First-principles data

* chromium dioxide (CrO2) [Pnma]: r2SCAN+U site magnetic moment (max.) 1.88 μB, magnetization 0.75 T, modulus of the electron spin polarization P(E_F) 100 %, energy change from FM to the most stable non-FM ordering 68 meV per magnetic atom [measured: CrO2 (P42/mnm): saturation magnetisation 0.647 T (298 K)]
* K7Ca8Bi8MgCl48 [P1]: HSEsol (remark: the magnetic order is undecided) site magnetic moment (max.) 0.29 μB, magnetization 0.01 T
* MgCrVO4 [Imma]: r2SCAN+U site magnetic moment (max.) 2.44 μB, magnetization 0.16 T, energy change from FM to the most stable non-FM ordering -33 meV per magnetic atom
* Mg8Cd16Zn7MoSe32 [C2]: r2SCAN+rVV10 (remark: the magnetic order is undecided) site magnetic moment (max.) 2.54 μB, magnetization 0.03 T, energy change from FM to the most stable non-FM ordering 0.0 meV per magnetic atom
* MnRuAs2 [Pmn21]: DFT (r2SCAN) site magnetic moment (max.) 3.38 μB, magnetization 0.59 T, modulus of the electron spin polarization P(E_F) 68 %, energy change from FM to the most stable non-FM ordering 98 meV per magnetic atom
* CrZr3Se8 [R-3m]: r2SCAN+rVV10 (remark: the magnetic order is undecided) site magnetic moment (max.) 2.83 μB, magnetization 0.00 T, modulus of the electron spin polarization P(E_F) 0.00 %, energy change from FM to the most stable non-FM ordering -1 meV per magnetic atom
* CaRu2B2C [I4/mmm]: DFT (r2SCAN) site magnetic moment (max.) 0.89 μB, magnetization 0.34 T, modulus of the electron spin polarization P(E_F) 29 %, energy change from FM to the most stable non-FM ordering 12.8 meV per magnetic atom
* Ba3Fe3NbSi2O14 [P321]: hybrid DFT (HSE06) (remark: the magnetic order is undecided) site magnetic moment (max.) 3.83 μB, magnetization 0.17 T, energy change from FM to the most stable non-FM ordering -17 meV per magnetic atom [measured: ordered moment 4.04 μB (for Fe, 1.5 K, neutron powder diffraction)]
* V2BN [Cmcm]: DFT (r2SCAN) site magnetic moment (max.) 0.51 μB, magnetization 0.00 T, modulus of the electron spin polarization P(E_F) 0.00 %, energy change from FM to the most stable non-FM ordering -5 meV per magnetic atom
* MnSn15O32 [Fmmm]: B3LYP (remark: the magnetic order is undecided) site magnetic moment (max.) 2.68 μB, magnetization 0.06 T
* beryllium chromite (BeCr2O4) [Pnma]: r2SCAN+rVV10 site magnetic moment (max.) 2.43 μB, magnetization 0.00 T, energy change from FM to the most stable non-FM ordering -26 meV per magnetic atom [measured: ordered moment 2.8 μB (olivine, for Cr, Cr II site, neutron diffraction)]
* Zr15WO32 [P1]: DFT (r2SCAN) (remark: the magnetic order is undecided) site magnetic moment (max.) 0.90 μB, magnetization 0.04 T, energy change from FM to the most stable non-FM ordering 0.0 meV per magnetic atom
* MoOF3 [Cmcm]: HSE06+D3 (remark: the magnetic order is undecided) site magnetic moment (max.) 0.46 μB, magnetization 0.00 T
* WGa15Ge4Sb8Te4 [Cm]: r2SCAN+rVV10 site magnetic moment (max.) 1.43 μB, magnetization 0.00 T, energy change from FM to the most stable non-FM ordering -14 meV per magnetic atom
* Ba2MnTiO6 [R-3m]: r2SCAN+U site magnetic moment (max.) 2.65 μB, magnetization 0.00 T, energy change from FM to the most stable non-FM ordering -6 meV per magnetic atom
* Ca2Ni7ZnP3 [I-4m2]: DFT (r2SCAN) (remark: the magnetic order is undecided) site magnetic moment (max.) 0.23 μB, magnetization 0.00 T, modulus of the electron spin polarization P(E_F) 0.00 %, energy change from FM to the most stable non-FM ordering -2 meV per magnetic atom